First-principles data

Measurements on LiO (P63/mmc) at ambient pressure find a volume of 8.37 Å³/atom (diffraction).
Q: What does LAK give for LiO [P-62m] (at 9 GPa)?
A: The V/N is 7 Å3/atom.